MGGAC run on Au2C2N2TeSe in #156 (remark: doubtful: the gap is so narrow that the bands may be crossed or inverted) finished: calculated smallest valence-to-conduction band gap at the same k-point = 0.044 eV
DFT (r2SCAN) run on BeCdHgSe3 in #8 finished: calculated smallest valence-to-conduction band gap at the same k-point = 0.964 eV
optB88-vdW run on Ge4SnS3Te2 in R3m finished: calculated smallest valence-to-conduction band gap at the same k-point = 0.572 eV
hybrid DFT (HSE06) run on In2B2N3As in Imm2 finished: calculated smallest valence-to-conduction band gap at the same k-point = 0.701 eV
HSEsol run on Ga3Al5PAs7 in Pm, -1.6% uniaxial strain along [001] finished: calculated smallest valence-to-conduction band gap at the same k-point = 1.744 eV
DFT (r2SCAN) run on Ag2ScAlO4 in P2/m finished: calculated smallest valence-to-conduction band gap at the same k-point = 2.293 eV
hybrid DFT (HSE06) run on Rb2ZnSnTe4 in #121 finished: calculated smallest valence-to-conduction band gap at the same k-point = 1.927 eV, directionally averaged hole effective mass (harmonic mean) = 0.681 m₀
SCAN+rVV10 run on tetragonal perovskite SrHfO3, uniaxially strained by +1.5% along [110] finished: calculated smallest valence-to-conduction band gap at the same k-point = 4.586 eV; vs expt.: SrHfO3 (Pnma): band gap = 6.1 eV (film, spectroscopic ellipsometry)
optB86b-vdW run on C18H8B2N4O4 in P-1 finished: calculated smallest valence-to-conduction band gap at the same k-point = 0.793 eV
DFT (r2SCAN) run on NaAgGa2S4 in #121 finished: calculated smallest valence-to-conduction band gap at the same k-point = 1.742 eV
DD-RSH-CAM run on Sc2BiSbS6 in #8 finished: calculated smallest valence-to-conduction band gap at the same k-point = 1.966 eV
SOGGA11-X run on cubic SrTiO3 finished: calculated smallest valence-to-conduction band gap at the same k-point = 5.875 eV, median optical transition energy = 10.75 eV; vs expt.: smallest direct gap = 3.75 eV (cubic perovskite)
DD-RSH-CAM run on Cs2NaGaBr6 in #225, keeping the Cs2NaInBr6 lattice finished: calculated smallest valence-to-conduction band gap at the same k-point = 4.097 eV
HSE12s run on C8H6N2S6 in P21/c finished: calculated smallest valence-to-conduction band gap at the same k-point = 1.430 eV
evGW@r2SCAN run on Li3NbO4 in I4/mmm finished: calculated smallest valence-to-conduction band gap at the same k-point = 3.491 eV
r2SCAN0 run on CH3Cl in #36, external pressure of 1.5 GPa finished: calculated smallest valence-to-conduction band gap at the same k-point = 8.413 eV
DSH run on Ca3N2 in #194 finished: calculated smallest valence-to-conduction band gap at the same k-point = 2.667 eV, median optical transition energy = 5.816 eV; vs expt.: Ca3N2 (α, anti-bixbyite, Ia-3): band gap = 1.55 eV
HSEsol run on C14H12N2O4 in #2 finished: calculated smallest valence-to-conduction band gap at the same k-point = 4.003 eV
hybrid DFT (HSE06) run on PdGa2Br4Cl2 in #139 finished: calculated smallest valence-to-conduction band gap at the same k-point = 1.042 eV
hybrid DFT (HSE06) run on SrCaNI in #164 finished: calculated smallest valence-to-conduction band gap at the same k-point = 3.133 eV, GH = 29.91 GPa, Young's modulus (Voigt–Reuss–Hill average) = 74.97 GPa, relative energy E_rel (reference: R-3m structure) = -0.87 meV/atom, Hill-averaged Poisson ratio = 0.253, longitudinal wave speed cL in a polycrystal = 4.490 km/s
TASK run on KLi2AcBi2 in #164 finished: calculated smallest valence-to-conduction band gap at the same k-point = 2.197 eV
WC run on Bi2InS4I in #12, -3% biaxial strain parallel to (001) finished: calculated smallest valence-to-conduction band gap at the same k-point = 1.293 eV
DFT (PBEsol) run on PtS2Cl6 in #2, external pressure of 1 GPa finished: calculated smallest valence-to-conduction band gap at the same k-point = 1.728 eV
mBJ run on HgTlN3O6 in R3 finished: calculated smallest valence-to-conduction band gap at the same k-point = 3.688 eV
DFT (r2SCAN) run on YTeF in #194 finished: calculated smallest valence-to-conduction band gap at the same k-point = 1.383 eV
DFT (r2SCAN) run on Pb3SeTe2 in #164 finished: calculated smallest valence-to-conduction band gap at the same k-point = 0.962 eV
GW (G0W0@HSE06) run on GeSi5 in C222 finished: calculated smallest valence-to-conduction band gap at the same k-point = 1.253 eV
hybrid DFT (HSE06) run on B6As5Sb in #6, -2% biaxial strain parallel to (100) finished: calculated smallest valence-to-conduction band gap at the same k-point = 1.664 eV, directionally averaged hole effective mass (harmonic mean) = 0.238 m₀, ΔE vs. the undeformed cell = 13.15 meV/atom, mean in-plane stress (negative in compression) = -7.578 GPa
HSEsol run on Mg2AlBiO6 in #146, +0.8% biaxial strain parallel to (0001) finished: calculated smallest valence-to-conduction band gap at the same k-point = 3.223 eV
hybrid DFT (HSE06) run on SrHOBr in C2/m finished: calculated smallest valence-to-conduction band gap at the same k-point = 5.684 eV
r2SCAN0 run on BaCaAg2As2 in P-3m1, -1.5% uniaxial strain along [11-20] finished: calculated smallest valence-to-conduction band gap at the same k-point = 1.387 eV
hybrid DFT (HSE06) run on PdIn2Br4Cl2 in #139, uniaxially strained by -0.5% along [001] finished: calculated smallest valence-to-conduction band gap at the same k-point = 1.039 eV